Q: What does PBEsol give for PbCdTe2 (R-3m)?
A: The average volume per atom is 30.1 Å^3/atom.

Task: estimate the PBEsol result for Sr3Ru2O7 (I4/mmm).
Answer: average volume per atom 12.9 Å^3/atom
Measurements on Sr3Ru2O7 (I4/mmm) find a volume of 12.96 Å³/atom (diffraction).